First-principles data

Formula & Space group & Case & Functional & Remark & Result & experiment \\
\hline
HfTaNbC₃ (hafnium tantalum niobium carbide) & P3m1 & point defect Si_C (site 5 of 6), 1 in 24 & GGA-PBEsol & - & D(E) averaged from about 0.4 eV below to about 0.4 eV above E_F 0.349 states/eV per atom & - \\
Hf₆GaSb₂ (hafnium gallium antimonide) & P6̄2m & - & r2SCAN+rVV10 & - & D(E) averaged from about 0.4 eV below to about 0.4 eV above E_F 0.344 states/eV per atom & - \\
Mo₂V₂S₃Se₅ & P3m1 & point defect Fe_V (next to 6 Se), 1 in 6 & LDA & doubtful: it includes the strain energy of another functional's geometry & ΔE_sub 0.7 eV & - \\
Y₃Ru₂Ge₄ (yttrium ruthenium germanide) & C2/m & (010)-oriented surface, 4.3 Å film & GGA-PBEsol & - & work function φ 4.0 eV & - \\
Ca₄LaSe₅ (calcium lanthanum selenide) & - & thin film exposing the (001) face, about 15 Å thick ({100} on the underlying cubic axes), with Sr for the outermost Ca & HSEsol+SOC & - & work function φ 2.1 eV & - \\
Mg-Ag-In compound MgAg₃In₃ & - & thin film exposing the (0001) face, about 11 Å thick (on the ordered crystal's own axes) & HSE12+SOC & - & calculated band-gap energy 0.0 eV & - \\
TaWN₂ (tantalum tungsten nitride) & P3m1 & (112̄0)-oriented surface, 7.5 Å film & r²SCAN & doubtful: the cells may differ in a second way, such as a distortion that only some of them made, so their differences needn't come from the stated change & E_surf 1.3 J m⁻² & - \\
V₂AlN (vanadium aluminum nitride) & R3̄m & - & HSE06 & - & D(E) averaged from about 0.4 eV below to about 0.4 eV above E_F 0.638 states/eV per atom & - \\
Y₃WO₇ (yttrium tungsten oxide) & C222₁ & point defect Va_W⁰, 44-atom cell & GGA-PBEsol & - & D(E) averaged from about 0.4 eV below to about 0.4 eV above E_F 0.412 states/eV per atom & - \\
La₂Al₂Se (lanthanum aluminum selenide) & R3̄m & - & GGA-PBEsol & - & lowest zone-centre optic mode frequency (negative when imaginary) 103.5 cm⁻¹ & - \\
La-Rh-Ni-Ga compound LaRhNiGa₂ & P4/nmm & - & HISS & - & D(E) averaged from about 0.4 eV below to about 0.4 eV above E_F 0.397 states/eV per atom & - \\
MnP-type PtSi & - & point defect Cu_Pt, 6.25% Cu & LDA & - & D(E) averaged from about 0.4 eV below to about 0.4 eV above E_F 0.266 states/eV per atom & - \\
U-Sn compound USn₃ & Pm3̄m & (111)-oriented surface, 10.5 Å film & GGA-PBEsol & not the ground state; doubtful & D(E) averaged from about 0.2 eV below to about 0.2 eV above E_F 1.966 states/eV per atom; spin polarization near E_F -0.07 %; maximum spin magnetic moment on a single atom 2.242 μ_B & - \\
Zr₃Se₄Te₂ & C2/m & freestanding sheet, 1 layer & r²SCAN & doubtful: it includes the strain energy of another functional's geometry & enthalpy of formation -1.4 eV/atom & - \\
SrPdRuGe₂ (strontium palladium ruthenium germanide) & I4̄m2 & - & GGA-PBEsol & - & elastic tensor component C33 119.8 GPa; elastic tensor component C44 62.75 GPa; Poisson's ratio (Voigt–Reuss–Hill average) 0.242; polycrystalline longitudinal sound velocity 4.741 km/s; speed of sound (shear waves, polycrystal) 2.767 km/s; Debye temperature from elastic constants 343.4 K & - \\
Ca2NiAgC & P4/mmm & Li substituting for Ni, 25% Li & GGA-PBEsol & - & D(E) averaged from about 0.4 eV below to about 0.4 eV above E_F 0.410 states/eV per atom & - \\
Hf2AlGe4 & P-4m2 & - & HSE06 & - & D(E) averaged from about 0.4 eV below to about 0.4 eV above E_F 0.228 states/eV per atom; VRH shear modulus G 60.71 GPa; VRH Young's modulus 153.7 GPa; elastic tensor component C11 173.6 GPa; elastic tensor component C12 103.3 GPa; elastic tensor component C13 75.36 GPa & - \\
Co₂P₂O₇ & C2/m & - & GGA-PBEsol & - & volume 11 A^3/atom & volume 11.36 Å³/atom (298 K, diffraction) \\
Al3B5N5P3 & Cm & sheet, 1 layer & mTASK & doubtful & valence band maximum below the vacuum level 4.5 eV & - \\
Ti-Ru-Ni-Al compound TiRu₂Ni₃Al₄ & P4mm & (110)-oriented surface, 6.3 Å film & r²SCAN & - & work function φ 4.7 eV & - \\
Ca-Y-Ni compound Ca₃YNi₈ & Cm & point defect Ca_Ni⁰ (site 2 of 4), 36-atom cell & r2SCAN+rVV10 & - & D(E) averaged from about 0.4 eV below to about 0.4 eV above E_F 0.734 states/eV per atom & - \\
V₄InC₂Sb & P6̄m2 & - & r²SCAN & - & enthalpy of formation -0.4 eV/atom & - \\
NiCuZnAl & P4mm & Sn substituting for Al, 1 in 8 & r2SCAN+SOC & doubtful: it includes the strain energy of another functional's geometry & ΔE_sub 1.6 eV & - \\
ordered Sn₀.₄₃₇₅Ge₀.₁₂₅Si₀.₄₃₇₅ & P2 & point defect Sn_Ge⁰, 32-atom cell, from the pure elements & HSE06 & doubtful: it includes the strain energy of another functional's geometry & energy of formation 0.0 eV & - \\
B1 ScSe & - & point defect Co_Sc, 1 in 16 & HSE06 & - & D(E) averaged from about 0.4 eV below to about 0.4 eV above E_F 0.428 states/eV per atom & - \\
Mn-Ni-Al-Ga compound Mn₂Ni₁₀AlGa₃ & Amm2 & - & GGA-PBEsol & - & enthalpy of formation -0.3 eV/atom & - \\
Fe-Pt-Ni compound Fe₃PtNi₂ & Pmma & - & MACE-MPA-0 (machine-learned potential) & - & enthalpy of formation -0.1 eV/atom & - \\
Ba-Pt compound Ba₂Pt & R3̄m & (112̄0)-oriented surface, 11.3 Å film & HSE06 & - & work function φ 2.3 eV & - \\
MgLaIrGe₂ (magnesium lanthanum iridium germanide) & I4̄m2 & - & HSE06 & - & D(E) averaged from about 0.2 eV below to about 0.2 eV above E_F 0.316 states/eV per atom & - \\
(001) rock-salt NdP surface & - & 11.5 Å film & PET-OMat-S (machine-learned potential) & - & E_surf 0.7 J m⁻² & - \\
Mg₁₅Si (magnesium silicide) & P6̄m2 & point defect Va_Mg⁰ (site 5 of 5), 48-atom cell & r²SCAN & - & average displacement of first-nearest-neighbor atoms away from the defect site -0.040 Å; largest host-atom relaxation distance 0.183 Å & - \\
Mg-Ti-Ir compound Mg₅TiIr₆ & Immm & (001)-oriented surface, 13.0 Å film & HSE06 & doubtful: it includes the strain energy of another functional's geometry & E_surf 1.8 J m⁻² & - \\